Computed values

## AuRh7 (Fm-3m)
LDA results
electronic density of states near the Fermi level (within about 0.2 eV): 1.665 states/eV per atom

## WTa2Al8 (C2/m), -1% uniaxial strain along [001]
r2SCAN results
first-shell Al bond distance (max.): 2.939 Å
average Poisson strain: 0.299 %

## ordered Ga0.75Al0.125In0.125As0.875Sb0.125 (Cm), -1% uniaxial strain along [001]
PBEsol results
remark: doubtful: the gap is so narrow that the bands may be inverted
mh* (harmonic average over directions): 0.080 m_0

## Li6TaBiO8 (Fmm2), -2% uniaxial strain along [010]
r2SCAN results
remark: doubtful
mh* (harmonic average over directions): 2.630 m_0

## ordered Pb2CdTe0.5S0.5Se2 (C2), +0.8% biaxial strain in the (100) plane
HSE06 results
calculated minimum direct band gap: 1.203 eV

## TlTe (I4/mcm)
r2SCAN results
remark: without LO-TO splitting
ω_max(Γ): 149 cm⁻¹

## ordered Sn0.5Ge3.5C (I-4m2), +1.5% uniaxial strain along [100], other dimensions held
r2SCAN results
E(ε) − E(0): 1.593 meV/atom
applied uniaxial stress (σ > 0 for tension): 1.937 GPa

## CsCl3 (R-3m)
PET-OMAD-S (machine-learned potential) results
formation energy per atom: -1.09 eV/atom

## Hg2GeSiAs4 (Aem2)
PBEsol results
volume: 24.8 Å³ per atom

## BaYMn4P4 (P4/mmm), at 3 GPa
LDA results
remark: doubtful
volume: 15.1 Å³ per atom

## Y2Zn17 (R-3m)
r2SCAN results
volume: 15.5 Å³ per atom
observed: volume = 16.07 Å³/atom (diffraction)

## Au4S3 (I41/amd), on the lattice of Cu4S3
PBEsol results
calculated bandgap energy: 0.00 eV

## Y3GaO6 (Cmc21), +2.4% uniaxial strain along [100], other dimensions held
PBEsol results
E(ε) − E(0): 5.607 meV/atom
applied uniaxial stress (σ > 0 for tension): 5.996 GPa

## ZnTe (P-3m1)
HSE06+D3(BJ) results
calculated bandgap energy: 1.77 eV
observed: ZnTe (F-43m): band gap = 2.39 eV (2 K)

## ZnTiH6 (R-3m)
rSCAN results
remark: doubtful: it includes the strain energy of another functional's geometry
formation energy per atom: 0.27 eV/atom

## Ni6AlSe2 (I4mm), on the lattice of Ni6AlTe2
MS1 results
electronic density of states near the Fermi level (within about 0.2 eV): 0.655 states/eV per atom